Computed values

Crystal	Symmetry	Case	Theory	Formation energy per atom [eV per atom]	lab value
tetragonal Cd₇Be₈SnO₁₆	I4̄	-	r2SCANh	-2.0	-
monoclinic KWTeO₄F₃	P2₁/c	treated as non-magnetic	DFT-r2SCAN	-2.3	-
NiWO4	P2/c	-	r2SCAN+rVV10	-2.0	formation enthalpy -1128 kJ/mol (298 K)
tetragonal HgZnSe₂	P4̄m2	-	r2SCAN+rVV10	-0.5	-
Y3Ni2Ge3	Cmcm	-	DFT-r2SCAN	-0.9	-
tetragonal LiRhGe₄	I4/mcm	-	r2SCAN+rVV10	-0.3	-
tetragonal YRuIn₅	P4/mmm	-	DFT-r2SCAN	-0.4	-
orthorhombic AgSn₂Te₃	Immm	-	r2SCAN+rVV10	-0.2	-
orthorhombic Ca₃V₂O₇	Cmc2₁	-	r2SCAN+U	-3.0	-
monoclinic Ba₁₅Cu₈SnO₂₄	C2	-	r2SCAN+U	-2.2	-
rhombohedral Ti₂FeIrSb₂	R3m	-	DFT-r2SCAN	-0.6	-
Cu2ZnSnS4	I-42m	-	DFT-r2SCAN	-0.6	Cu2ZnSnS4 (I-4): formation enthalpy -467.6 kJ/mol
orthorhombic Li₂MgSnS₄	Pmn2₁	-	r2SCAN+rVV10	-1.2	-
tetragonal Ti₆Ga₂C	P4/mmm	-	DFT-PBEsol	-0.5	-
NbV2C	Cmcm	-	DFT-r2SCAN	-0.4	-
cubic Co₁₂Pt₁₇	I4̄3m	-	DFT-r2SCAN	-0.1	-
trigonal HoAl₂Si₂	P3̄m1	-	DFT-r2SCAN	-0.4	-
tetragonal Zr₂NbSi₂	P4/mbm	-	DFT-r2SCAN	-0.9	-
CaPt2Al2	I4/mmm	-	DFT-r2SCAN	-1.1	-
rhombohedral NaNdS₂	R3̄m	-	r2SCAN+rVV10	-2.1	-
trigonal Ge₂As₂Te₅	P3̄m1	-	HSE06+D3	0.0	-
monoclinic Hg₈Zn₇TiO₁₆	C2/m	-	r2SCANh	-1.1	-
triclinic WHg₇As₁₆	P1	-	r2SCAN+rVV10	0.2	-
tetragonal TiGaAl₂	P4/mmm	-	DFT-r2SCAN	-0.4	-
trigonal Zr₃Te₂S₄	P3m1	-	DFT-r2SCAN	-1.5	-
monoclinic Bi₃SbTe₂	C2/c	-	r2SCAN+rVV10	-0.1	-
cubic Ti₃Sn	Pm3̄m	-	r2SCAN+rVV10	-0.3	-
orthorhombic RbCN₃H₄	Pnma	-	r2SCAN+rVV10	-0.4	-
triclinic TaNbTe₄	P1	-	r2SCAN+rVV10	-0.5	-
hexagonal Al₄SnC₄	P6₃mc	-	r2SCAN+rVV10	0.0	-
monoclinic Ba₇NiTa₁₆O₄₈	Cm	treated as non-magnetic	B3LYP	-3.2	-
CaTa11Si24	C2	-	DFT-r2SCAN	-0.4	-